Q: What does PBE0 give for rhombohedral CoTiCl6 (space group #148)?
A: The maximum atom-resolved spin moment is 2.673 Bohr magnetons and the median photon energy of the optical transitions is 7.582 eV.

Task: estimate the HSE06+D3(BJ) result for monoclinic C8H20AsLiO4 (space group #15) (at 12 GPa).
Answer: maximum atom-resolved spin moment 0.771 Bohr magnetons

Q: What does HSE06 give for orthorhombic La2Mn2O5 (space group #55) (applied [001]–[010] shear of +4.5%)?
A: The maximum atom-resolved spin moment is 3.986 Bohr magnetons.

Task: estimate the r2SCAN result for CsErCdTe3 (space group Cmcm) (+1.5% uniaxial strain along [001]).
Answer: maximum atom-resolved spin moment 2.840 Bohr magnetons

Q: What does PBEsol+U give for ilmenite-type MnGeO3 ((0001)-plane biaxial strain: -0.5%)?
A: The maximum atom-resolved spin moment is 4.607 Bohr magnetons.
In the lab, unstrained MnGeO3 (R-3) shows an ordered moment of 4.6 μB (for Mn, 4.2 K, time-of-flight neutron powder diffraction).

Task: estimate the PBEsol result for orthorhombic MnMoAs2 (space group #31) (++−− spin pattern).
Answer: maximum atom-resolved spin moment 2.329 Bohr magnetons, energy difference ΔE with respect to the FM-initialised solution 176.2 meV per Mn atom and density of states within about 0.4 eV of the Fermi energy 0.766 states/eV per atom

Task: estimate the HSE06 result for rhombohedral CuB2GeO6 (space group #148) (same cell size and shape as CdB2GeO6).
Answer: maximum atom-resolved spin moment 0.839 Bohr magnetons

Task: estimate the BLYP+U result for tetragonal HoSb2O4Cl (space group #123).
Answer: maximum atom-resolved spin moment 3.948 Bohr magnetons

Q: What does PBEsol+SOC give for trigonal CsMnBiCl6 (space group #149)?
A: The maximum atom-resolved spin moment is 4.401 Bohr magnetons and the largest absolute orbital contribution to an atom's magnetic moment is 0.004 Bohr magnetons.

Q: What does HSE06 give for D019 MoCo3 (space group #194) ((0001)-plane biaxial strain: +1%) (remark: doubtful: a reported test of magnetic order or of stability may not show what is said of it)?
A: The maximum atom-resolved spin moment is 1.185 Bohr magnetons.

Q: What does GAM give for β-Mn2V2O7 ((001)-plane biaxial strain: -2.4%)?
A: The maximum atom-resolved spin moment is 4.496 Bohr magnetons.
In the lab, unstrained Mn2V2O7 (alpha, triclinic, P-1) shows an ordered moment of 5.19 μB (single crystal, for Mn, 4 K, single-crystal neutron diffraction refinement).

Q: What does MN15-L give for cubic SrNiO3 (remark: doubtful)?
A: The maximum atom-resolved spin moment is 0.648 Bohr magnetons.

Q: What does PBEsol give for orthorhombic Li4FeP2 (space group #71) (remark: doubtful)?
A: The maximum atom-resolved spin moment is 2.655 Bohr magnetons and the MAE per atom (> 0 for easy axis) is 0.141 meV atom⁻¹.

Q: What does HISS give for BaCaMnO4 (space group I4mm)?
A: The maximum atom-resolved spin moment is 2.756 Bohr magnetons.

Q: What does HSE06 give for Mn2N (space group Pbcn) (spins ferromagnetic)?
A: The maximum atom-resolved spin moment is 2.858 Bohr magnetons.
Experiment gives Mn2N (ξ-Fe2N type, Pbcn) an ordered moment of 1.4 μB (for Mn, 230 K, neutron diffraction).

Task: estimate the PBEsol result for monoclinic BaCoSeSO8 (space group #8) (spiral magnetic structure, 120° turn angle).
Answer: maximum atom-resolved spin moment 2.580 Bohr magnetons

Task: estimate the PBEsol result for tetragonal Rb2FeF5 (space group #123) (+3% strain along [001], no Poisson relaxation) (remark: doubtful: the result may have an error that comes from the set-up or the analysis).
Answer: maximum atom-resolved spin moment 3.823 Bohr magnetons
Experiment gives unstrained Rb2FeF5 (Pnma) an ordered moment of 3.5 μB (for Fe, 0 K, neutron diffraction).

Q: What does optB88-vdW give for monoclinic MoPO5 (space group #15) (at 4 GPa)?
A: The maximum atom-resolved spin moment is 0.746 Bohr magnetons.

Task: estimate the r²SCAN+D3(BJ) result for monoclinic GdInCl6 (space group #15).
Answer: maximum atom-resolved spin moment 6.758 Bohr magnetons

Task: estimate the mBJ result for monoclinic ordered PbCuCrTe0.5S2.5 (space group #6).
Answer: maximum atom-resolved spin moment 2.809 Bohr magnetons

Task: estimate the HSE06 result for SrCoGaO6 (space group P312).
Answer: maximum atom-resolved spin moment 0.913 Bohr magnetons

Q: What does OFR2 give for tetragonal TaMnIr2 (space group #123) (uud spin arrangement)?
A: The maximum atom-resolved spin moment is 2.237 Bohr magnetons.

Q: What does HSE06 give for monoclinic ordered Hf0.5Ti0.5CrN (space group #6) (remark: doubtful)?
A: The maximum atom-resolved spin moment is 1.989 Bohr magnetons.

Q: What does HSE06 give for Li2RuBr6 (space group R-3)?
A: The maximum atom-resolved spin moment is 1.666 Bohr magnetons.